Calculated properties

formula	space group	case	theory	remark	result	experiment
Au$_{7}$AgIn$_{2}$Sb$_{2}$ (gold silver indium antimonide)	I4/mmm	Bi$_{\mathrm{Sb}}$ center, 1 of 4 replaced	MACE-MPA-0 (machine-learned potential)	-	ΔE$_{sub}$ 0.03 eV	-
Ba$_{3}$TaSn$_{2}$O$_{9}$ (barium tantalum tin oxide)	P4/mmm	Ta$_{\mathrm{i}}^{0}$ center, relative to the pure elements, supercell of 30 atoms	HSE06 hybrid DFT	doubtful: it includes the strain energy of another functional's geometry	energy of formation 4.49 eV	-
RhIn$_{2}$ intermetallic	P$\bar{6}$2m	(10$\bar{1}$0) facet, 19.2 Å thin film	HISS	-	vacuum work function 4.30 eV	-
Pt2Cu	Pnma	-	MEAM (force field)	-	mean atomic volume 14.2 Å³/atom	-
HgZn4S3Se2	Imm2	(010) surface, 7.9 Å film	vdW-DF-cx	-	surface formation energy 0.57 J/m^2	-
Zr$_{6}$GeSb$_{2}$	P31m	Zr$_{\mathrm{Sb}}^{0}$ center, 27 atoms/cell	r2SCAN meta-GGA	-	density of states within about 0.4 eV of the Fermi energy 0.659 states/eV per atom	-
LaNiGa$_{3}$ intermetallic	I4mm	Y$_{\mathrm{La}}$ center, 1 of 5 replaced	BEEF-vdW	-	ΔE$_{sub}$ 0.33 eV	-
TiAgZn6	P4/mmm	Mg substituting for Ti, 1 in 4	HSEsol	-	density of states within about 0.4 eV of the Fermi energy 0.264 states/eV per atom	-
magnesium metavanadate (MgV$_{2}$O$_{6}$)	C2/m	Zn$_{\mathrm{V}}$ center, 1 of 6 replaced	DD-r²SCANH	doubtful: the run may have ended in a false, metastable or unconverged electronic or spin state	cell spin magnetic moment 1 μB; maximum local spin moment 1.490 μB	-
CsPbAs (cesium lead arsenide)	Cm	Rb$_{\mathrm{Cs}}$ center, 1 of 12 replaced	r2SCAN meta-GGA	-	unit cell dimension a 7.585 angstrom; cell parameter along the b axis 4.389 angstrom; unit cell dimension c 7.290 angstrom; mean dopant-site bond length (CN = 3) 3.418 angstrom; volume change per atom -0.509 %	-
Fr$_{2}$Na$_{3}$I$_{5}$ (francium sodium iodide)	C2/m	(010) facet, 9.9 Å thin film	HSE06 hybrid DFT	-	computed direct gap E$_{g}$,dir 3.862 eV	-
distrontium stannate (Sr$_{2}$SnO$_{4}$)	P4$_{2}$/ncm	Mg$_{\mathrm{Sr}}$ center, 1 of 8 replaced	GGA-PBEsol	-	computed widest gap in the density of states around E$_{F}$ 2.653 eV; computed HOMO-LUMO energy gap ΔE$_{HL}$ 2.653 eV	undoped Sr2SnO4 (Cmce): optical gap = 4.6 eV (roughly, at an unstated temperature, by optical absorption)
Hg$_{23}$LiSe$_{12}$Te$_{12}$	Cm	-	r2SCAN meta-GGA	-	unit cell dimension a 7.786 angstrom; cell parameter along the b axis 13.49 angstrom; unit cell dimension c 29.50 angstrom	-
Ni2HfSi	Pmma	(001) surface, 6.0 Å film	GGA-PBEsol	-	computed band gap 0.00 eV	-
In2V2O7	C2/m	(110) surface, 10.3 Å film	GGA-PBEsol	-	surface formation energy 0.77 J/m^2	-
In2GaP2Sb	Cm	(010) surface, 8.4 Å film	DFT-LDA	doubtful: it includes the strain energy of another functional's geometry	surface formation energy 0.63 J/m^2	-